Calculated properties

| Compound | Space group | System | experiment | Method | Remark | Result |
|---|---|---|---|---|---|---|
| orthorhombic PdZn<sub>4</sub> | Immm | in the unit cell of PdCu<sub>4</sub> | - | AM05 | - | D(E) averaged from about 0.2 eV below to about 0.2 eV above E<sub>F</sub> 0.265 states/eV per atom |
| hexagonal Sc<sub>2</sub>S | P6<sub>3</sub>mc | under 1 GPa pressure | - | PBEsol | - | D(E) averaged from about 0.2 eV below to about 0.2 eV above E<sub>F</sub> 0.861 states/eV per atom |
| orthorhombic SnGa<sub>2</sub>GeP<sub>4</sub> | Fmm2 | in the unit cell of SnIn<sub>2</sub>GeP<sub>4</sub> | - | PBEsol | - | D(E) averaged from about 0.2 eV below to about 0.2 eV above E<sub>F</sub> 0.284 states/eV per atom |
| hexagonal CeZnPb | P6<sub>3</sub>/mmc | - | - | HISS | - | D(E) averaged from about 0.2 eV below to about 0.2 eV above E<sub>F</sub> 0.966 states/eV per atom; spin polarisation of the electronic states near the Fermi level 48.17 %; maximum spin magnetic moment on a single atom 1.079 Bohr magnetons |
| orthorhombic Fe<sub>2</sub>Pt<sub>2</sub>Ni<sub>3</sub> | Cmmm | uniaxial strain ε = +1% along [100] | - | r2SCAN | - | D(E) averaged from about 0.2 eV below to about 0.2 eV above E<sub>F</sub> 0.723 states/eV per atom; spin polarisation of the electronic states near the Fermi level -61.42 %; maximum spin magnetic moment on a single atom 2.919 Bohr magnetons |
| AuInO2 | R-3m | - | - | PBEsol | - | D(E) averaged from about 0.2 eV below to about 0.2 eV above E<sub>F</sub> 0.172 states/eV per atom; Fermi velocity averaged over the Fermi surface 1.917 10⁵ m/s |
| tetragonal LaNiGa<sub>3</sub> | I4mm | - | - | PBEsol | - | D(E) averaged from about 0.2 eV below to about 0.2 eV above E<sub>F</sub> 0.497 states/eV per atom |
| monoclinic Ni<sub>3</sub>Sb<sub>4</sub> | C2/m | - | - | N12 | - | D(E) averaged from about 0.2 eV below to about 0.2 eV above E<sub>F</sub> 0.466 states/eV per atom |
| rhombohedral SnPbAs<sub>2</sub> | R3m | in the unit cell of SnSbAs<sub>2</sub> | - | HISS | - | D(E) averaged from about 0.2 eV below to about 0.2 eV above E<sub>F</sub> 0.394 states/eV per atom; Fermi velocity averaged over the Fermi surface 7.682 10⁵ m/s |
| Cr5Ni | Cmmm | - | - | r2SCAN | doubtful | D(E) averaged from about 0.2 eV below to about 0.2 eV above E<sub>F</sub> 0.459 states/eV per atom; spin polarisation of the electronic states near the Fermi level 42.17 %; maximum spin magnetic moment on a single atom 2.451 Bohr magnetons |
| trigonal BaCaHg<sub>2</sub>As<sub>2</sub> | P-3m1 | - | - | PBEsol | - | D(E) averaged from about 0.2 eV below to about 0.2 eV above E<sub>F</sub> 0.355 states/eV per atom |
| YMn2Sn2 | I4/mmm | - | - | r2SCAN | not the ground state | D(E) averaged from about 0.2 eV below to about 0.2 eV above E<sub>F</sub> 0.375 states/eV per atom; spin polarisation of the electronic states near the Fermi level -43.61 %; maximum spin magnetic moment on a single atom 3.958 Bohr magnetons |
| tetragonal lead iron tantalate | P4/mmm | -2.4% equibiaxial strain in (110) | unstrained Pb2FeTaO6 (alloy, R3m): ordered moment = 3.08 μB (for Fe, 10 K, neutron powder diffraction) | r2SCAN | not the ground state | D(E) averaged from about 0.2 eV below to about 0.2 eV above E<sub>F</sub> 0.093 states/eV per atom; spin polarisation of the electronic states near the Fermi level -54.14 %; maximum spin magnetic moment on a single atom 4.069 Bohr magnetons; ΔE vs. the undeformed cell 15.62 meV atom⁻¹; half-trace of the in-plane stress tensor (compression negative) -8.113 GPa |
| monoclinic TiWNiCu | Pm | - | - | LDA | - | D(E) averaged from about 0.2 eV below to about 0.2 eV above E<sub>F</sub> 0.699 states/eV per atom |
| NbSiSe | P4/nmm | - | - | LDA (VWN) | - | D(E) averaged from about 0.2 eV below to about 0.2 eV above E<sub>F</sub> 0.444 states/eV per atom |
| cubic Ti<sub>3</sub>PtO | Pm-3m | - | - | PBEsol | - | D(E) averaged from about 0.2 eV below to about 0.2 eV above E<sub>F</sub> 0.977 states/eV per atom; spin polarisation of the electronic states near the Fermi level 12.00 %; maximum spin magnetic moment on a single atom 0.152 Bohr magnetons |
| orthorhombic Zr<sub>3</sub>AlN | Cmcm | uniaxial strain ε = +3% along [010] | - | r2SCAN-L | - | D(E) averaged from about 0.2 eV below to about 0.2 eV above E<sub>F</sub> 0.604 states/eV per atom |
| hexagonal Nb<sub>4</sub>InGaC<sub>2</sub> | P-6m2 | - | - | LDA | - | D(E) averaged from about 0.2 eV below to about 0.2 eV above E<sub>F</sub> 0.441 states/eV per atom |
| hexagonal IrCo<sub>6</sub>Pt | P-6m2 | - | - | HISS | - | D(E) averaged from about 0.2 eV below to about 0.2 eV above E<sub>F</sub> 0.200 states/eV per atom; spin polarisation of the electronic states near the Fermi level -4.29 %; maximum spin magnetic moment on a single atom 2.199 Bohr magnetons |
| cubic SrCuTiH<sub>6</sub> | F-43m | - | - | AM05 | - | D(E) averaged from about 0.2 eV below to about 0.2 eV above E<sub>F</sub> 0.829 states/eV per atom; spin polarisation of the electronic states near the Fermi level 85.50 %; maximum spin magnetic moment on a single atom 0.842 Bohr magnetons |
| cubic TiPdNi<sub>4</sub> | F-43m | uniaxial strain ε = +2.4% along [001] | - | HSEsol | - | D(E) averaged from about 0.2 eV below to about 0.2 eV above E<sub>F</sub> 0.417 states/eV per atom |
| tetragonal Ag<sub>3</sub>BiSe<sub>4</sub> | I-42m | +1.2% equibiaxial strain in (001) | - | MVS | - | D(E) averaged from about 0.2 eV below to about 0.2 eV above E<sub>F</sub> 0.449 states/eV per atom |
| trigonal RuCo<sub>6</sub>Ag<sub>3</sub> | P3m1 | uniaxial strain ε = +2.4% along [1-100] | - | PBEsol | - | D(E) averaged from about 0.2 eV below to about 0.2 eV above E<sub>F</sub> 0.800 states/eV per atom; spin polarisation of the electronic states near the Fermi level -35.97 %; maximum spin magnetic moment on a single atom 1.767 Bohr magnetons; ΔE vs. the undeformed cell 5.307 meV atom⁻¹; stress along the uniaxial loading direction (positive for tension) 5.451 GPa |
| monoclinic W<sub>2</sub>SeTe<sub>3</sub> | Pm | +2.25% equibiaxial strain in (001) | - | mBEEF | - | D(E) averaged from about 0.2 eV below to about 0.2 eV above E<sub>F</sub> 0.197 states/eV per atom |